First-principles data

Task: estimate the WC result for ZnAlPSe [R3m].
Answer: enthalpy of formation -0.63 eV per atom

Q: What does PET-OMat-S (machine-learned potential) give for IrZnGa [P6̄2m]?
A: The enthalpy of formation is -0.30 eV per atom.

Q: What does hybrid DFT (HSE06) give for Mg3HgZn2S2Se4 [P1]?
A: The enthalpy of formation is -1.06 eV per atom.

Q: What does DFT-PBEsol give for Sr₂Cd₃O₅ [Immm]?
A: The enthalpy of formation is -1.67 eV per atom.

Task: estimate the RPA@r2SCAN result for HfPtAl [P63/mmc].
Answer: enthalpy of formation -0.93 eV per atom

Task: estimate the AM05 result for Ba₅P₄ [Cmce] (remark: doubtful: it includes the strain energy of another functional's geometry).
Answer: enthalpy of formation -1.02 eV per atom

Task: estimate the hybrid DFT (HSE06) result for SnGeSi6 [Cm].
Answer: enthalpy of formation 0.08 eV per atom

Task: estimate the r2SCAN+rVV10 result for WSnS₂Se₂ [R3m].
Answer: enthalpy of formation -0.38 eV per atom

Q: What does DFT (r2SCAN) give for MoFe₂GaN [P4/mmm]?
A: The enthalpy of formation is -0.17 eV per atom.

Q: What does DFT (r2SCAN) give for SrCu₂ [P6/mmm]?
A: The enthalpy of formation is -0.03 eV per atom.

Q: What does revTPSS give for Zn2SeTe [I-42d] (remark: doubtful: it includes the strain energy of another functional's geometry)?
A: The enthalpy of formation is -0.49 eV per atom.

Task: estimate the PET-OMAD-S (machine-learned potential) result for Nb₃Ru₆In₂Ga [Immm].
Answer: enthalpy of formation -0.32 eV per atom

Task: estimate the optB88-vdW result for ordered In₀.₄Ga₀.₂Al₀.₄N [I4̄m2] (remark: doubtful: it includes the strain energy of another functional's geometry).
Answer: enthalpy of formation -0.85 eV per atom

Q: What does DFT (r2SCAN) give for ordered Cd₀.₅Hg₀.₅Se [I4̄2d]?
A: The enthalpy of formation is -0.50 eV per atom.

Task: estimate the hybrid DFT (HSE06) result for Cs₄Au₂BiSb [Amm2].
Answer: enthalpy of formation -0.52 eV per atom

Q: What does TM give for BaZn₂Si₂ [I4/mmm]?
A: The enthalpy of formation is -0.35 eV per atom.

Q: What does SCAN give for CuCdAlS₃ [Cm] (remark: doubtful: it includes the strain energy of another functional's geometry)?
A: The enthalpy of formation is -0.89 eV per atom.

Q: What does r2SCAN+D3(BJ) give for Pt₄NbW₃ [I4/mmm]?
A: The enthalpy of formation is -0.32 eV per atom.

Q: What does DFT-PBEsol give for Ti₅Au [Cmmm]?
A: The enthalpy of formation is -0.18 eV per atom.

Experiment gives FePt (P4/mmm) a formation enthalpy of -46 kJ/mol (high-temperature direct synthesis calorimetry).
Task: estimate the PET-OMat-S (machine-learned potential) result for FePt [P4/nmm].
Answer: enthalpy of formation -0.14 eV per atom

Task: estimate the DFT-PBEsol result for ordered CuHgInTe₀.₅S₂.₅ [P1].
Answer: enthalpy of formation -0.36 eV per atom

Task: estimate the MS-PBEl result for LaPdAs [I4₁md].
Answer: enthalpy of formation -1.29 eV per atom

Q: What does DFT (r2SCAN) give for In3AsSb2 [P3m1]?
A: The enthalpy of formation is -0.27 eV per atom.

Q: What does N12 give for Ag₂HgPbTe₄ [I4̄2m]?
A: The enthalpy of formation is -0.05 eV per atom.

Q: What does DFT (LDA) give for PbZn₂HgSe₂Te₂ [Cm]?
A: The enthalpy of formation is -0.31 eV per atom.

Task: estimate the DFT (r2SCAN) result for In₂B₄As₃N₃ [P3m1].
Answer: enthalpy of formation -0.10 eV per atom

Task: estimate the DFT (r2SCAN) result for Ta₂Ru₃Al [Cmmm].
Answer: enthalpy of formation -0.61 eV per atom

Q: What does r2SCAN+rVV10 give for BiNbO₄ [I4₁/a]?
A: The enthalpy of formation is -2.34 eV per atom.

Task: estimate the MACE-MPA-0 (machine-learned potential) result for Zr₂PdAg₃In₂ [P4̄m2].
Answer: enthalpy of formation -0.29 eV per atom

Task: estimate the vdW-DF3-opt2 result for WIrGe [F4̄3m].
Answer: enthalpy of formation 0.07 eV per atom

Task: estimate the r2SCAN+D3(BJ) result for HfVS₄ [P2/m].
Answer: enthalpy of formation -1.43 eV per atom

Task: estimate the DFT (LDA) result for ordered Cd₀.₂₅Hg₀.₂₅Zn₀.₅Te [P3m1].
Answer: enthalpy of formation -0.31 eV per atom